Calculated properties

Task: estimate the GGA-PBEsol result for ScAlN2 (P3m1).
Answer: calculated density 3.396 g/cm^3, mean nearest-neighbour distance 1.939 Å, length of lattice vector a 3.326 Å, c lattice constant 5.102 Å and ⟨dNN⟩ (Al site, 4-fold coordination) 1.954 Å

Task: estimate the GGA-PBEsol result for rhombohedral Ga1 N2 Sc1 (R-3m, rhombohedral).
Answer: calculated density 5.742 g/cm^3, mean nearest-neighbour distance 2.165 Å, length of lattice vector a 3.094 Å, c lattice constant 29.87 Å and ⟨dNN⟩ (Sc site, 6-fold coordination) 2.206 Å

Task: estimate the GGA-PBEsol result for RbLuS2 (R-3m).
Answer: calculated density 5.321 g/cm^3, mean nearest-neighbour distance 2.832 Å, length of lattice vector a 3.936 Å, c lattice constant 22.65 Å and ⟨dNN⟩ (Rb site, 6-fold coordination) 3.257 Å
In the lab, RbLuS2 (R-3m) shows a = 3.991 Å (X-ray diffraction).

Q: What does r²SCAN give for tetragonal C1 Ge1 Si2 (P-4m2, tetragonal)?
A: The calculated density is 3.881 g/cm^3, the mean nearest-neighbour distance is 2.074 Å, the average distance d_avg from C to the 4 nearest atoms is 1.999 Å and the average distance d_avg from Ge to the 4 nearest atoms is 2.299 Å.

Q: What does GGA-PBEsol give for RuMo (P-3m1)?
A: The calculated density is 11.34 g/cm^3, the mean nearest-neighbour distance is 2.656 Å, the length of lattice vector a is 2.736 Å, the c lattice constant is 8.900 Å and the ⟨dNN⟩ (Mo site, 12-fold coordination) is 2.762 Å.

Q: What does GGA-PBEsol give for β-LiAl?
A: The calculated density is 1.785 g/cm^3, the mean nearest-neighbour distance is 2.737 Å, the length of lattice vector a is 6.320 Å and the ⟨dNN⟩ (Al site, 8-fold coordination) is 2.737 Å.
Experiment gives LiAl (Fd-3m) a density of 1.725 g/cm³ (δ, cubic) and a = 6.36 Å (B32 (NaTl type)).

Q: What does GGA-PBEsol give for tetragonal Al2 In1 N3 (I-4m2, tetragonal)?
A: The calculated density is 4.872 g/cm^3, the mean nearest-neighbour distance is 1.947 Å, the length of lattice vector a is 3.234 Å, the c lattice constant is 13.74 Å and the ⟨dNN⟩ (N site, 4-fold coordination) is 1.986 Å.

Task: estimate the GGA-PBEsol result for hexagonal Pb1 S1 (P63/mmc, hexagonal).
Answer: calculated density 6.342 g/cm^3, mean nearest-neighbour distance 2.853 Å, length of lattice vector a 4.941 Å, c lattice constant 5.927 Å and ⟨dNN⟩ (Pb site, 4-fold coordination) 2.880 Å
In experiments on Pb1 S1 (cubic, Fm-3m), the density is 7.6 g/cm³ (298 K).

Q: What does GGA-PBEsol give for BeH2 (P3121)?
A: The calculated density is 0.842 g/cm^3, the mean nearest-neighbour distance is 1.430 Å, the length of lattice vector a is 4.093 Å, the c lattice constant is 4.496 Å and the ⟨dNN⟩ (H site, 2-fold coordination) is 1.432 Å.
When BeH2 (amorphous) is measured, the density is 0.65 g/cm³ (298 K).

Q: What does GGA-PBEsol give for trigonal C2 Mg1 Sc2 (P-3m1, trigonal)?
A: The calculated density is 3.515 g/cm^3, the mean nearest-neighbour distance is 2.342 Å, the length of lattice vector a is 3.942 Å, the c lattice constant is 4.852 Å and the ⟨dNN⟩ (Sc site, 4-fold coordination) is 2.305 Å.

Q: What does GGA-PBEsol give for antifluorite Rb2S (Fm-3m)?
A: The calculated density is 2.977 g/cm^3, the mean nearest-neighbour distance is 3.326 Å, the length of lattice vector a is 7.680 Å and the ⟨dNN⟩ (Rb site, 4-fold coordination) is 3.326 Å.
When it is measured, the density is 2.913 g/cm³ and a = 7.65 Å (antifluorite).

Q: What does GGA-PBEsol give for cubic Ag1 Br4 Li3 (Pm-3m, cubic)?
A: The calculated density is 4.391 g/cm^3, the mean nearest-neighbour distance is 2.767 Å, the length of lattice vector a is 5.534 Å, the average distance d_avg from Ag to the 6 nearest atoms is 2.767 Å and the average distance d_avg from Li to the 6 nearest atoms is 2.767 Å.